DFT results

formula, symmetry, method, remark, result, experiment
AgPtPdMg, "Pmmm, #47", r²SCAN, "metallic, and in good metals electrons carry most of the heat", electronic thermal conductivity by Wiedemann Franz at 300 K 160 W/(m K); bulk over shear modulus 2.69; longitudinal sound speed 4.31 km/s; transverse sound speed 2.15 km/s; mean sound speed 2.41 km/s; Debye temperature 286 K; minimum lattice thermal conductivity 0.76 W/(m K), -
SmCo2Ge2, I4/mmm, r²SCAN, "metallic, and in good metals electrons carry most of the heat", electronic thermal conductivity by Wiedemann Franz at 300 K (PBEsol) 42 W/(m K); bulk over shear modulus 1.61; longitudinal sound speed 5.06 km/s; transverse sound speed 2.95 km/s; mean sound speed 3.27 km/s; Debye temperature 384 K; minimum lattice thermal conductivity 0.95 W/(m K), -
hcp Rh, "P6_3/mmc, #194", r²SCAN, "metallic, and in good metals electrons carry most of the heat", electronic thermal conductivity by Wiedemann Franz at 300 K 79 W/(m K); bulk over shear modulus 2.54; longitudinal sound speed 5.88 km/s; transverse sound speed 2.99 km/s; mean sound speed 3.35 km/s; Debye temperature 416 K; minimum lattice thermal conductivity 1.1 W/(m K), "Rh (Fm-3m): longitudinal speed of sound 6190 m/s, transverse speed of sound 3.64 km/s (polycrystal), Debye temperature 480 K (low-temperature value)"
hexagonal WC, -, r²SCAN, "metallic, and in good metals electrons carry most of the heat", electronic thermal conductivity by Wiedemann Franz at 300 K 57 W/(m K); bulk over shear modulus 1.36; longitudinal sound speed 7.16 km/s; transverse sound speed 4.36 km/s; mean sound speed 4.82 km/s; Debye temperature 657 K; minimum lattice thermal conductivity 1.9 W/(m K), "longitudinal speed of sound 7.18 km/s (ceramic, 98.5% dense, sound velocity measurement), transverse speed of sound 4.3 km/s (ceramic, hot-pressed, 2.8 wt% W2C, about 1% porosity), Debye temperature 617 K (from elastic constants, per gram-atom basis, average or preferred value)"
Ag5Eu, "P6/mmm, #191", r²SCAN, "metallic, and in good metals electrons carry most of the heat", electronic thermal conductivity by Wiedemann Franz at 300 K (PBEsol) 75 W/(m K); bulk over shear modulus 2.92; longitudinal sound speed 3.45 km/s; transverse sound speed 1.67 km/s; mean sound speed 1.88 km/s; Debye temperature 202 K; minimum lattice thermal conductivity 0.49 W/(m K), -
CuPdRhSc, "Pmmm, #47", r²SCAN, "metallic, and in good metals electrons carry most of the heat", electronic thermal conductivity by Wiedemann Franz at 300 K 56 W/(m K); bulk over shear modulus 2.48; longitudinal sound speed 5.26 km/s; transverse sound speed 2.69 km/s; mean sound speed 3.01 km/s; Debye temperature 367 K; minimum lattice thermal conductivity 0.99 W/(m K), -
Ni2TaTeSe, "Pnma, #62", r²SCAN+rVV10, "metallic, and in good metals electrons carry most of the heat", electronic thermal conductivity by Wiedemann Franz at 300 K (r2SCAN) 10 W/(m K); bulk over shear modulus 2.06; longitudinal sound speed 3.18 km/s; transverse sound speed 1.73 km/s; mean sound speed 1.93 km/s; Debye temperature 217 K; minimum lattice thermal conductivity 0.53 W/(m K), -
Zn2Ca, "P6_3/mmc, #194", r²SCAN, "metallic, and in good metals electrons carry most of the heat", electronic thermal conductivity by Wiedemann Franz at 300 K 31 W/(m K); bulk over shear modulus 1.63; longitudinal sound speed 4.52 km/s; transverse sound speed 2.63 km/s; mean sound speed 2.92 km/s; Debye temperature 323 K; minimum lattice thermal conductivity 0.75 W/(m K), -
AlCa3N, "Pm-3m, #221", r²SCAN, "metallic, and in good metals electrons carry most of the heat", electronic thermal conductivity by Wiedemann Franz at 300 K 27 W/(m K); bulk over shear modulus 1.36; longitudinal sound speed 6.83 km/s; transverse sound speed 4.16 km/s; mean sound speed 4.59 km/s; Debye temperature 478 K; minimum lattice thermal conductivity 1.0 W/(m K), -
In2Ir, "I4/mcm, #140", r²SCAN, "metallic, and in good metals electrons carry most of the heat", electronic thermal conductivity by Wiedemann Franz at 300 K (PBEsol) 42 W/(m K); bulk over shear modulus 2.14; longitudinal sound speed 3.58 km/s; transverse sound speed 1.92 km/s; mean sound speed 2.15 km/s; Debye temperature 235 K; minimum lattice thermal conductivity 0.56 W/(m K), -
Ti3Al, P63/mmc, r²SCAN, "metallic, and in good metals electrons carry most of the heat", electronic thermal conductivity by Wiedemann Franz at 300 K 14 W/(m K); bulk over shear modulus 1.86; longitudinal sound speed 6.98 km/s; transverse sound speed 3.91 km/s; mean sound speed 4.35 km/s; Debye temperature 508 K; minimum lattice thermal conductivity 1.3 W/(m K), "Debye temperature 495 K (polycrystal, calorimetric, specific heat)"
NiCu2Al3, P4/mmm, r²SCAN, "metallic, and in good metals electrons carry most of the heat", electronic thermal conductivity by Wiedemann Franz at 300 K 100 W/(m K); bulk over shear modulus 2.26; longitudinal sound speed 6.36 km/s; transverse sound speed 3.35 km/s; mean sound speed 3.75 km/s; Debye temperature 481 K; minimum lattice thermal conductivity 1.4 W/(m K), -
FeTi, "Pm-3m, #221", r²SCAN, "metallic, and in good metals electrons carry most of the heat", electronic thermal conductivity by Wiedemann Franz at 300 K 110 W/(m K); bulk over shear modulus 1.77; longitudinal sound speed 7.31 km/s; transverse sound speed 4.15 km/s; mean sound speed 4.62 km/s; Debye temperature 589 K; minimum lattice thermal conductivity 1.6 W/(m K), "Debye temperature 529 K (CsCl type, Mossbauer lattice temperature from 78-295 K slope, bare Fe atom mass assumed, 57Fe Mossbauer recoil-free fraction)"
Zn3Rh2La, "P6/mmm, #191", r²SCAN, "metallic, and in good metals electrons carry most of the heat", electronic thermal conductivity by Wiedemann Franz at 300 K 35 W/(m K); bulk over shear modulus 3.08; longitudinal sound speed 4.44 km/s; transverse sound speed 2.12 km/s; mean sound speed 2.38 km/s; Debye temperature 273 K; minimum lattice thermal conductivity 0.72 W/(m K), -
Ta5Ge3, "I4/mcm, #140", r²SCAN, "metallic, and in good metals electrons carry most of the heat", electronic thermal conductivity by Wiedemann Franz at 300 K 22 W/(m K); bulk over shear modulus 1.95; longitudinal sound speed 5.00 km/s; transverse sound speed 2.76 km/s; mean sound speed 3.08 km/s; Debye temperature 360 K; minimum lattice thermal conductivity 0.91 W/(m K), -
Al2Au2AgSr, "P-3m1, #164", r²SCAN, "metallic, and in good metals electrons carry most of the heat", electronic thermal conductivity by Wiedemann Franz at 300 K 72 W/(m K); bulk over shear modulus 1.99; longitudinal sound speed 3.86 km/s; transverse sound speed 2.11 km/s; mean sound speed 2.36 km/s; Debye temperature 254 K; minimum lattice thermal conductivity 0.59 W/(m K), -
Ag5Ba, "P6/mmm, #191", r²SCAN, "metallic, and in good metals electrons carry most of the heat", electronic thermal conductivity by Wiedemann Franz at 300 K 34 W/(m K); bulk over shear modulus 3.84; longitudinal sound speed 3.18 km/s; transverse sound speed 1.40 km/s; mean sound speed 1.58 km/s; Debye temperature 166 K; minimum lattice thermal conductivity 0.41 W/(m K), -
Ni3Cu, Pmmm, r²SCAN, "metallic, and in good metals electrons carry most of the heat", electronic thermal conductivity by Wiedemann Franz at 300 K (PBEsol) 310 W/(m K); bulk over shear modulus 2.35; longitudinal sound speed 5.85 km/s; transverse sound speed 3.05 km/s; mean sound speed 3.41 km/s; Debye temperature 461 K; minimum lattice thermal conductivity 1.4 W/(m K), -
Mo3W, "R-3m, #166", r²SCAN, "metallic, and in good metals electrons carry most of the heat", electronic thermal conductivity by Wiedemann Franz at 300 K 130 W/(m K); bulk over shear modulus 2.11; longitudinal sound speed 6.11 km/s; transverse sound speed 3.29 km/s; mean sound speed 3.68 km/s; Debye temperature 437 K; minimum lattice thermal conductivity 1.1 W/(m K), -
MnSn, P6/mmm, r²SCAN, "metallic, and in good metals electrons carry most of the heat", electronic thermal conductivity by Wiedemann Franz at 300 K (PBEsol) 9.5 W/(m K); bulk over shear modulus 1.31; longitudinal sound speed 4.21 km/s; transverse sound speed 2.59 km/s; mean sound speed 2.86 km/s; Debye temperature 313 K; minimum lattice thermal conductivity 0.71 W/(m K), -
Y4SbTe3, "Pm-3m, #221", r²SCAN+rVV10, "metallic, and in good metals electrons carry most of the heat", electronic thermal conductivity by Wiedemann Franz at 300 K (r2SCAN) 21 W/(m K); bulk over shear modulus 2.06; longitudinal sound speed 4.29 km/s; transverse sound speed 2.33 km/s; mean sound speed 2.60 km/s; Debye temperature 252 K; minimum lattice thermal conductivity 0.53 W/(m K), -
SnGaMg4, "P4/mmm, #123", r²SCAN, "metallic, and in good metals electrons carry most of the heat", electronic thermal conductivity by Wiedemann Franz at 300 K 46 W/(m K); bulk over shear modulus 1.63; longitudinal sound speed 5.01 km/s; transverse sound speed 2.91 km/s; mean sound speed 3.23 km/s; Debye temperature 333 K; minimum lattice thermal conductivity 0.72 W/(m K), -
Cu3Ge, "Pm-3m, #221", r²SCAN, "metallic, and in good metals electrons carry most of the heat", electronic thermal conductivity by Wiedemann Franz at 300 K 130 W/(m K); bulk over shear modulus 2.83; longitudinal sound speed 4.89 km/s; transverse sound speed 2.40 km/s; mean sound speed 2.69 km/s; Debye temperature 346 K; minimum lattice thermal conductivity 1.0 W/(m K), -
VGe2, "I4/mmm, #139", r²SCAN, "metallic, and in good metals electrons carry most of the heat", electronic thermal conductivity by Wiedemann Franz at 300 K 52 W/(m K); bulk over shear modulus 1.26; longitudinal sound speed 6.31 km/s; transverse sound speed 3.92 km/s; mean sound speed 4.32 km/s; Debye temperature 527 K; minimum lattice thermal conductivity 1.3 W/(m K), -
AlCo2Gd2, "Immm, #71", r²SCAN, "metallic, and in good metals electrons carry most of the heat", electronic thermal conductivity by Wiedemann Franz at 300 K (PBEsol) 11 W/(m K); bulk over shear modulus 2.61; longitudinal sound speed 3.88 km/s; transverse sound speed 1.95 km/s; mean sound speed 2.19 km/s; Debye temperature 244 K; minimum lattice thermal conductivity 0.60 W/(m K), -
AuCd-type IrMo, -, r²SCAN, "metallic, and in good metals electrons carry most of the heat", electronic thermal conductivity by Wiedemann Franz at 300 K 64 W/(m K); bulk over shear modulus 1.83; longitudinal sound speed 5.95 km/s; transverse sound speed 3.35 km/s; mean sound speed 3.72 km/s; Debye temperature 452 K; minimum lattice thermal conductivity 1.2 W/(m K), -
ZrHf3N2, "C2/m, #12", r²SCAN, "metallic, and in good metals electrons carry most of the heat", electronic thermal conductivity by Wiedemann Franz at 300 K 12 W/(m K); bulk over shear modulus 1.81; longitudinal sound speed 5.20 km/s; transverse sound speed 2.94 km/s; mean sound speed 3.27 km/s; Debye temperature 388 K; minimum lattice thermal conductivity 0.98 W/(m K), -
Pd2PtGa, Fmmm, r²SCAN, "metallic, and in good metals electrons carry most of the heat", electronic thermal conductivity by Wiedemann Franz at 300 K 31 W/(m K); bulk over shear modulus 3.84; longitudinal sound speed 4.33 km/s; transverse sound speed 1.90 km/s; mean sound speed 2.15 km/s; Debye temperature 260 K; minimum lattice thermal conductivity 0.75 W/(m K), -
Ga2Zr3Hf, "Fmm2, #42", r²SCAN, "metallic, and in good metals electrons carry most of the heat", electronic thermal conductivity by Wiedemann Franz at 300 K 19 W/(m K); bulk over shear modulus 1.85; longitudinal sound speed 4.95 km/s; transverse sound speed 2.77 km/s; mean sound speed 3.09 km/s; Debye temperature 338 K; minimum lattice thermal conductivity 0.79 W/(m K), -
SrNiIrZn, R3m, r²SCAN, "metallic, and in good metals electrons carry most of the heat", electronic thermal conductivity by Wiedemann Franz at 300 K 35 W/(m K); bulk over shear modulus 2.61; longitudinal sound speed 3.90 km/s; transverse sound speed 1.97 km/s; mean sound speed 2.21 km/s; Debye temperature 241 K; minimum lattice thermal conductivity 0.59 W/(m K), -
MgRh2Ga, Fm-3m, r²SCAN, "metallic, and in good metals electrons carry most of the heat", electronic thermal conductivity by Wiedemann Franz at 300 K 210 W/(m K); bulk over shear modulus 1.89; longitudinal sound speed 5.77 km/s; transverse sound speed 3.21 km/s; mean sound speed 3.58 km/s; Debye temperature 443 K; minimum lattice thermal conductivity 1.2 W/(m K), -
ZnIrY, "Cmcm, #63", r²SCAN, "metallic, and in good metals electrons carry most of the heat", electronic thermal conductivity by Wiedemann Franz at 300 K 24 W/(m K); bulk over shear modulus 2.59; longitudinal sound speed 4.34 km/s; transverse sound speed 2.19 km/s; mean sound speed 2.46 km/s; Debye temperature 275 K; minimum lattice thermal conductivity 0.68 W/(m K), -